formula; symmetry; functional; calculated bandgap [eV]; experimental value
Bi₂AsS₂; #12; DFT-HSE06; 0.63; -
ScYSi₂O₄N₂; #2; DFT-HSE06; 5.80; -
Be₃SiO₅; #2; DFT-r2SCAN; 5.27; -
Al₂GaCa₃KGe₃O₁₄; #8; DFT-HSE06; 5.27; -
Pb2TeSe; R-3m; DFT-HSE06; 0.94; PbSe0.5Te0.5 (alloy, Fm-3m): band gap 0.3 eV (300 K, optical gap)
molybdic oxide; #157; an optimally tuned hybrid with spin-orbit coupling; 3.75; MoO3 (orthorhombic layered, Pnma): band gap 3.0 eV
SnCaGe₂Se₄; #115; r2SCAN+rVV10; 0.00; -
ZnMg₃Ge₄As₈; #81; DFT-HSE06; 1.36; -
In4Se3S; P63mc; r2SCAN+rVV10; 0.90; -
In₃Y₃Ca₂Te₈; #166; DFT-HSE06; 0.61; -
wurtzite indium(III) phosphide; #186; G0W0 with spin-orbit coupling; 1.50; InP (P63mc): band gap 1.42 eV (nanostructure, 300 K, photoluminescence)
RuRb₄F₆; #167; DFT-HSE06; 3.52; -
Ca3Al2Ge3O12; I41/acd; G0W0 with spin-orbit coupling; 6.45; Ca3Al2Ge3O12 (garnet, Ia-3d): optical gap 6.0 eV (approximate, absorption edge near 210 nm, diffuse reflectance)
BeZn₃S₄; #215; G0W0 with spin-orbit coupling; 4.41; -
TaKN₂; #122; SCAN; 3.09; TaKN2 (Pbca): band gap 2.5 eV (powder, diffuse reflectance)
WSn₃O₆; #15; DFT-HSE06; 2.88; -
Sn₅Rb₂As₆; #217; DFT-HSE06; 0.70; -
ZrPbBaPoO₆; #15; DFT-HSE06; 3.17; -
Be3V2O8; P-4; DFT-HSE06; 4.82; -
27R-carborundum; -; r2SCANh; 2.98; SiC (α, P63mc): band gap 3.03 eV (0 K, indirect)
SrGe₂Br₆; #205; DFT-HSE06; 4.60; -
WMoSe2S2; P-6m2; DFT-HSE06; 0.93; WMoSe2S2 (alloy, P63/mmc): optical gap 1.74 eV (nanostructure, UV-Vis absorbance)
BaAg2P4; Fddd; r2SCAN+rVV10; 0.00; -
Ir₂Sr₃O₈; #190; DFT-r2SCAN; 1.01; -
LiNbMoO6; Pbcn; r2SCANh; 3.97; -
YSi₃O; #164; DFT-HSE06; 1.32; -
BeB₂S₄; #82; DFT-HSE06; 3.31; -
ZnCu₂SiTeSe₃; #8; DFT-r2SCAN; 0.67; -
TaAu₃Se₄; #215; DFT-HSE06; 1.29; -
BaZnF4; Cmc21; DFT-HSE06; 7.14; -
ordered Ga₀.₂₅Al₀.₇₅As; #121; DFT-HSE06; 2.10; Ga0.25Al0.75As (alloy, F-43m): band gap 2.0 eV (300 K, indirect, Schottky barrier photoresponse)
Co₃ZnS₄; #115; DFT-HSE06; 2.74; -